GAM run on Li2GeSe2Te in Imm2 finished: me* = 0.35 mₑ
HSE06@PBE run on magnesium germanium nitride in R-3m, -0.5% uniaxial strain along [11-20] finished: calculated direct band gap = 4.134 eV [experimental value: MgGeN2 (Pna21): band gap 4.28 eV (film, optical transmittance)]
r2SCAN+D3(BJ) run on Hf3SSe5 in P31m finished: hole effective mass mh* harmonically averaged over directions = 0.347 mₑ, ω_max(Γ) of the simulation cell = 293.0 cm⁻¹
r2SCAN run on Rb2K2SeS in Pmn21, -1% biaxial strain in the (010) plane finished: calculated direct band gap = 2.689 eV
MACE-MPA-0 (machine-learned potential) run on Al5CoZr in P4/mmm finished: G_Hill = 87.24 GPa, polycrystalline Young's modulus (Hill) = 213.7 GPa, elastic modulus C11 = 231.6 GPa, elastic modulus C12 = 66.12 GPa, elastic modulus C13 = 77.25 GPa, elastic modulus C33 = 263.7 GPa
r2SCAN run on 1T-platinum ditelluride, -1% uniaxial strain along [11-20] finished: volume per atom = 26 Å^3/atom [experimental value: unstrained PtTe2 (P-3m1): volume 24.43 Å³/atom (diffraction)]
MS1 run on InAl2AsBi2 in P3m1, on the lattice of InAl2AsSb2 finished: calculated band gap = 0.0 eV
HSE06 run on TaB in Cmcm, +4.5% shear strain between [100] and [010] finished: calculated band gap = 0.0 eV [experimental value: unstrained TaB (Cmcm): band gap 0 eV (a metal, no gap)]
r2SCAN run on InHgCl in F-43m finished: me* = 0.58 mₑ
LDA run on 2H-MoTe2 in P63/mmc, -0.5% uniaxial strain along [0001] finished: calculated direct band gap = 1.100 eV [experimental value: unstrained MoTe2 (P63/mmc): smallest direct gap 1.03 eV (room-temperature photoluminescence)]
HSE06 run on Ga3Sc4N7 in R3m finished: formation energy = -1.2 eV atom⁻¹
LDA run on Ga2ReMnSi2 in Imma (remark: doubtful: it includes the strain energy of another functional's geometry) finished: formation energy = -0.3 eV atom⁻¹
PBEsol run on GaPt7 in Fm-3m finished: compression modulus = 268 GPa
PET-OMAD-S (machine-learned potential) run on Cu4CdCaO6 in Pmm2, +3% biaxial strain in the (100) plane, other dimensions held finished: strain energy Es = 9.354 meV atom⁻¹, average of the two in-plane principal stresses (tension taken as positive) = 3.986 GPa
HSE06 run on TiTa3Si2 in Fmm2, +1.5% biaxial strain in the (001) plane finished: minimum optical phonon frequency ω_min at the Γ point (imaginary modes negative) = 108.7 cm⁻¹
LDA run on W5Mo2 in R-3m finished: average DOS within approximately ±0.2 eV of the Fermi level = 0.513 states/eV per atom
PBEsol run on hcp aluminium finished: volume per atom = 16 Å^3/atom [experimental value: Al (Fm-3m): volume 16.60 Å³/atom (diffraction)]
HSE06 run on In4NAs3 in Pmm2, on the lattice of In4NP3 finished: average DOS within approximately ±0.2 eV of the Fermi level = 0.017 states/eV per atom
PBEsol run on WGe in P213 finished: average DOS within approximately ±0.2 eV of the Fermi level = 0.617 states/eV per atom
Hartree-Fock run on ordered Mg0.2Cd0.8S0.4Se0.6 in R3m finished: minimum optical phonon frequency ω_min at the Γ point (imaginary modes negative) = 29.94 cm⁻¹
MACE-MPA-0 (machine-learned potential) run on Bi3Co4La2As in Amm2 (remark: without LO-TO splitting) finished: highest optical phonon frequency at Γ = 273 cm⁻¹
LDA run on Al2GaN3 in I-4m2, -3% biaxial strain in the (001) plane, other dimensions held (remark: doubtful) finished: hole effective mass mh* harmonically averaged over directions = 0.661 mₑ
PET-MAD-S 1.6 (machine-learned potential) run on HgKF in P4/nmm finished: volume per atom = 24 Å^3/atom
PBEsol run on Ta4ZnGeC2 in P-6m2 (remark: without LO-TO splitting) finished: highest optical phonon frequency at Γ = 681 cm⁻¹